Simulation summary

At the DFT-r2SCAN level, hexagonal CdYbLi (P-6m2, #187) shows a cell volume per atom of 25.0 Å3/atom.
At the DFT-PBEsol level, triclinic NbKI5Cl (P1, #1) shows a cell volume per atom of 38.8 Å3/atom.
At the DFT-r2SCAN level, RuRh8 (I4/mmm) (-2% biaxial strain in the (001) plane) shows a cell volume per atom of 13.4 Å3/atom.
According to DFT-PBEsol, CdAs2 (I4122) (+1.6% biaxial strain in the (100) plane) has a cell volume per atom of 24.7 Å3/atom.
According to DFT-r2SCAN, tetragonal NbZr4N4 (I4/m, #87) has a cell volume per atom of 13.0 Å3/atom.
At the DFT-PBEsol level, tetragonal Ga6Pd (P4/mmm, #123) shows a cell volume per atom of 17.6 Å3/atom.
According to CHGNet 0.3.0 (machine-learned potential), FeGaO4 (I41md) has a cell volume per atom of 10.4 Å3/atom.
According to MACE-MPA-0 (machine-learned potential), monoclinic Co2RhIr3Ru4 (C2, #5) has a cell volume per atom of 13.6 Å3/atom.
At the DFT-PBEsol level, Cu4TeSe5 (I4/m) shows a cell volume per atom of 18.0 Å3/atom.
When AlLiO2 (P41212) is measured, the volume is 10.43 Å³/atom (345 K, diffraction). At the DFT-HSE06 level, orthorhombic AlLiO2 (Aem2, #39) shows a cell volume per atom of 10.2 Å3/atom.
According to DFT-PBEsol, L12 PtNi3 (Pm-3m) has a cell volume per atom of 11.7 Å3/atom.
Experimentally, Pb3Sr (P4/mmm) has a volume of 30.84 Å³/atom (diffraction). According to PET-OMAD-S (machine-learned potential), cubic Pb3Sr (Pm-3m, #221) has a cell volume per atom of 30.2 Å3/atom.
At the DFT (LDA) level, monoclinic ordered InSe0.5S0.5 (P21/m, #11) shows a cell volume per atom of 26.5 Å3/atom.
At the DFT-r2SCAN level, monoclinic WMo3Ni4O16 (C2, #5) shows a cell volume per atom of 10.5 Å3/atom.
According to DFT (LDA), hexagonal Cd3Ir2Sc3 (P-62m, #189) has a cell volume per atom of 18.2 Å3/atom.
At the r2SCAN+rVV10 level, cubic KRb2NF6 (Fm-3m, #225) shows a cell volume per atom of 15.5 Å3/atom.
At the DFT-PBEsol level, Hf2TiPd2Ni2Sb4 (Pm) (at 8 GPa) shows a cell volume per atom of 17.6 Å3/atom.
At the DFT-r2SCAN level, orthorhombic PbSnGe4Si10 (Amm2, #38) ((010)-plane biaxial strain: +1.5%) shows a cell volume per atom of 23.0 Å3/atom.
At the DFT-r2SCAN level, tetragonal ZnSnPbS3 (I4mm, #107) shows a cell volume per atom of 23.8 Å3/atom.
According to EAM (force field), tetragonal Al5NiCo2 (I4mm, #107) (uniaxially strained by -1.2% along [100]) has a cell volume per atom of 12.3 Å3/atom.
According to DFT-PBEsol, monoclinic In3AuCo2Ni4 (Pm, #6) ((001)-plane biaxial strain: -0.75%) has a cell volume per atom of 15.0 Å3/atom.
According to N12, orthorhombic CdPbSn2Te4 (Cmmm, #65) has a cell volume per atom of 31.0 Å3/atom.
At the DFT-PBEsol level, CaPb3Ge2O8 (C2) shows a cell volume per atom of 15.1 Å3/atom.
According to DFT-HSE06, trigonal PbBa2Te3 (P-3m1, #164) has a cell volume per atom of 40.5 Å3/atom.